NaKSb2O6 [R3], neutral sodium-on-potassium antisite (NaK), periodic cell with 40 atoms
functional: PBE
average outward breathing displacement of the defect's nearest neighbours: -0.058 Å
largest atomic shift in the host crystal: 0.086 Å

(0001) hexagonal K3Sb surface, thickness t = 16.0 Å
functional: HSE06@PBE
VBM depth below vacuum: 2.72 eV
experimental value: K3Sb (phase not stated): ionisation energy = 2.6 eV (film, photoelectric threshold energy, photoemission threshold)

FeB-type HfSi
functional: PBE
a: 6.911 Å
lattice parameter b: 3.798 Å
lattice parameter c: 5.253 Å
volumetric mass density: 9.951 g/cm^3
mean nearest-neighbour (NN) spacing: 2.594 Å
min. internuclear distance: 2.476 Å
experimental value: a = 6.889, b = 3.772, c = 5.223 Å (diffraction, on the paper's own axes), density = 10.27 g/cm³ (FeB type)

Sn3Si2 [Cm], neutral vacant tin site (VSn) (site 3 of 6), silicon-rich, 30 atoms/cell
functional: PBEsol
ΔE_f: 1.84 eV

CdI2-type MgBr2 [P-3m1], atomically thin sheet, layer count 1
functional: PET-OMAD-S+D3(BJ) (machine-learned potential)
energy of cleavage: 0.30 J m-2

MoTaN2 [P-3m1]
functional: PBE
average volume per atom: 10.5 Å3/atom

(001) Ni2PAsS2 surface [P21], thickness t = 11.3 Å
functional: PBE
computed band gap E_g: 0.00 eV

dhcp Al [P63/mmc], (0001) surface, 16.6 Å film
functional: LDA
remark: doubtful: it includes the strain energy of another functional's geometry
surface energy σ: 0.99 J m-2
experimental value: Al (Fm-3m): mean surface energy = 1.1 J/m² (300 K, approximate)

BiLi3, thin film exposing the (0001) face, slab thickness of about 8 Å
functional: r2SCAN
VBM depth below vacuum: 3.16 eV

(11-20) PbMgSeTe surface [R3m], thickness t = 4.3 Å
functional: HSE06@PBE
computed band gap E_g: 2.57 eV

cobalt blue (Al2CoO4), neutral aluminum-on-cobalt antisite (AlCo), periodic cell with 28 atoms
functional: r2SCAN
remark: doubtful: the moment doesn't fit the electron count, so bands are partly filled on this k-mesh
net spin magnetisation per cell: 2.733 μ_B
largest local spin magnetic moment μ_spin: 2.392 μ_B

Co4GeSi3 [R3], neutral Si-on-Ge antisite, 32-atom cell, from the pure elements
functional: TPSS
remark: doubtful: it includes the strain energy of another functional's geometry
ΔE_f: -0.80 eV

Zn3MgO4 [P3m1], substitutional nitrogen on the oxygen site (NO) (site 4 of 4), 1 in every 16 substituted
functional: PBEsol
substitution energy: 4.73 eV

SnSi7 [P-43m], neutral vacant tin site (VSn), tin-rich, 64 atoms/cell
functional: r2SCAN
ΔE_f: 3.42 eV

C [Fmmm], sheet, 3 layers
functional: LDA
electron work function: 4.67 eV
experimental value: C (graphene, P63/mmc): work function = 4.5 eV (monolayer, UPS)

RuNi [P4/mmm]
functional: PBEsol
N(E) within ~0.2 eV of E_F: 1.345 states/eV per atom
average Fermi velocity: 3.813 10⁵ m/s